EuCdGeSe4 [Ama2] was studied in PBE0 (remark: in its own antiferromagnetic order), where its magnetic moment per atom equals 0.00 μ_B/atom.

cubic Os2KO6 [Fd-3m] was studied in HSE06+D3, where its magnetic moment per atom equals 0.11 μ_B/atom.

Cr5Si3 [I4/mcm] was studied in revPBE+D3, where its magnetic moment per atom equals 0.00 μ_B/atom.

Within r²SCAN+D3, tetragonal GaZr2 [I4/mcm] is found to have a magnetic moment per atom of 0.00 μ_B/atom.

olivine FeLiPO4 was studied in HSE06+D3 (remark: D3 may have made this false; in its own antiferromagnetic order), where its magnetic moment per atom equals 0.00 μ_B/atom. Measurements on it find a saturation moment per atom of 0.6286 μB (orthorhombic olivine, single crystal, in a saturating field, 5 K, pulsed-field magnetization).

hexagonal Gd5Si3 [P63/mcm] was studied in DFT-PBE, where its magnetic moment per atom equals 4.68 μ_B/atom.

α-VIr [Cmmm] was studied in r²SCANh (remark: in its own antiferromagnetic order), where its magnetic moment per atom equals 0.00 μ_B/atom.

Within BEEF-vdW, kamiokite (Mo3Fe2O8) (remark: in its own antiferromagnetic order) is found to have a magnetic moment per atom of 0.00 μ_B/atom.

Within HSE06+D3, MoF5 [C2/m] (remark: D3 may have made this false) is found to have a magnetic moment per atom of 0.00 μ_B/atom.

Within optB86b-vdW, hcp Ho [P63/mmc] (remark: 4f moments left out) is found to have a magnetic moment per atom of 0.00 μ_B/atom. Experiment gives it a saturation moment per atom of 10.3 μB (observed saturation moment).

Within revPBE, orthorhombic Cu4YBa2O8 [Cmmm] is found to have a magnetic moment per atom of 0.00 μ_B/atom.

pyrite-type MnS2 was studied in r²SCANh (remark: in its own antiferromagnetic order), where its magnetic moment per atom equals 0.00 μ_B/atom.

Ce3Al [P63/mmc] was studied in PBE0, where its magnetic moment per atom equals 1.04 μ_B/atom.

cubic Laves phase Ir2Gd was studied in BLYP, where its magnetic moment per atom equals 2.33 μ_B/atom. In the lab, it shows a saturation moment per atom of 2.28 μB (cubic Laves).

cubic Bi4Pd3Ce3 [I-43d] was studied in BLYP (remark: in its own antiferromagnetic order), where its magnetic moment per atom equals 0.00 μ_B/atom.

Within revPBE, rock-salt CrN (remark: in its own antiferromagnetic order) is found to have a magnetic moment per atom of 0.00 μ_B/atom.

tetragonal Fe2Ge3 [P-4c2] was studied in HSE06+D3, where its magnetic moment per atom equals 0.00 μ_B/atom.

Heusler Ru2MnGa [Fm-3m] was studied in DFT-PBEsol (remark: in its own antiferromagnetic order), where its magnetic moment per atom equals 0.00 μ_B/atom.

CeWO4Cl [Pc] was studied in HSEsol (remark: in its own antiferromagnetic order), where its magnetic moment per atom equals 0.00 μ_B/atom.

Within r²SCAN0, Heusler GaHfPd2 is found to have a magnetic moment per atom of 0.00 μ_B/atom.

Within revTPSS, cubic Laves phase Ni2Sc is found to have a magnetic moment per atom of 0.00 μ_B/atom.

Within BLYP, hcp Y [P63/mmc] is found to have a magnetic moment per atom of 0.00 μ_B/atom.

Within r²SCAN+rVV10, C15 LaRh2 [Fd-3m] is found to have a magnetic moment per atom of 0.00 μ_B/atom.

Within rev-vdW-DF2, full-Heusler InTiNi2 is found to have a magnetic moment per atom of 0.00 μ_B/atom.

cubic Laves phase Ru2La was studied in DFT-r2SCAN, where its magnetic moment per atom equals 0.10 μ_B/atom.

Within HSEsol, A15 GaCr3 (remark: in its own antiferromagnetic order) is found to have a magnetic moment per atom of 0.00 μ_B/atom.

spinel Cr2CoO4 was studied in rVV10, where its magnetic moment per atom equals 0.00 μ_B/atom. In experiments on it, the saturation moment per atom is 0.0257 μB (spinel).

cubic Cr23C6 [Fm-3m] was studied in BEEF-vdW, where its magnetic moment per atom equals 0.00 μ_B/atom.

NaVSi2O6 [C2/c] was studied in DFT-r2SCAN (remark: in its own antiferromagnetic order), where its magnetic moment per atom equals 0.00 μ_B/atom.

USi2 [I41/amd] was studied in HSEsol (remark: in its own antiferromagnetic order), where its magnetic moment per atom equals 0.00 μ_B/atom.

TaNi3 [P21/m] was studied in BEEF-vdW, where its magnetic moment per atom equals 0.00 μ_B/atom.

Within r²SCANh, calcite-type FeBO3 (remark: in its own antiferromagnetic order) is found to have a magnetic moment per atom of 0.00 μ_B/atom.